| compound | space group | case | functional | remark | V/N [Å3/atom] | experimental value |
|---|---|---|---|---|---|---|
| InBa2O3Br | No. 129 | (001)-plane biaxial strain: +1% | PET-OMat-S (machine-learned potential) | - | 21 | - |
| Rb2GeClBr3 | No. 71 | - | MACE-MPA-0 (machine-learned potential) | - | 37 | - |
| Sr3Na3AsSb2 | No. 189 | - | HSE06 | - | 30 | - |
| TaW3 | No. 223 | - | PBEsol | - | 16 | - |
| MgP4 | P21/c | - | r2SCANh | - | 20 | volume 19.46 Å³/atom (diffraction) |
| SnGaZn2Au4La2 | No. 21 | - | r2SCAN | - | 22 | - |
| Sn2ZrO6 | No. 162 | - | PBEsol | - | 12 | - |
| Cd3STe2 | No. 8 | - | r2SCAN | - | 32 | - |
| Sc3Sb | No. 223 | - | r2SCAN+D3(BJ) | - | 22 | - |
| MoCu | P4/mmm | - | LDA | - | 13 | - |
| Cs2H2FCl3 | No. 42 | - | rSCAN | - | 28 | - |
| IrCoBaO6 | No. 149 | - | LDA | - | 13 | - |
| HfVN2 | P-6 | - | PET-MAD-S 1.6 (machine-learned potential) | - | 10 | - |
| SrHfPtAs2 | I-4m2 | - | vdW-DF-cx | - | 22 | - |
| AlBN2 | No. 156 | at 5 GPa | WC | - | 8 | - |
| Ag2LaSrGe2 | No. 164 | - | SevenNet-0 (machine-learned potential) | - | 25 | - |
| stannite ZnAg2GeSe4 | - | - | PET-OMAD-S (machine-learned potential) | - | 24 | - |
| Zn3S2Te | No. 186 | - | PBEsol+D3(BJ) | - | 22 | - |
| τ-MnAl | P4/mmm | +1% uniaxial strain along [100] | HISS | doubtful | 17 | - |
| FeCu2SiSe4 | No. 42 | - | SevenNet-0 (machine-learned potential) | - | 21 | - |
| NiAs-type scandium monotelluride | - | (11-20)-plane biaxial strain: +2% | MACE-MPA-0 (machine-learned potential) | - | 26 | - |
| HfTaNbC2 | Imm2 | - | r2SCAN | - | 14 | - |
| NaCl-type tin antimonide | - | - | PBEsol | - | 28 | volume 28.79 Å³/atom (diffraction) |
| ZnPtRhSc | No. 216 | - | PET-OMat-S (machine-learned potential) | - | 16 | - |
| NaK2PO4 | No. 82 | - | PBEsol | - | 15 | - |
| ZnZr5 | No. 123 | - | PBEsol | - | 21 | - |
| SnZrSeTe3 | No. 156 | - | r2SCAN+rVV10 | - | 30 | - |
| HgZnTe2 | No. 156 | (11-20)-plane biaxial strain: +1.5% | WC | - | 32 | - |
| Zn3LaCd2 | No. 191 | - | LDA | - | 19 | - |
| GaIn2Y2N5 | No. 166 | (10-10)-plane biaxial strain: -2.25% | r2SCAN+SOC | - | 12 | - |
| Au2Mn | No. 71 | - | PBEsol | - | 16 | - |
| AgCsAsCl6 | No. 5 | - | PET-OMAD-S (machine-learned potential) | - | 32 | - |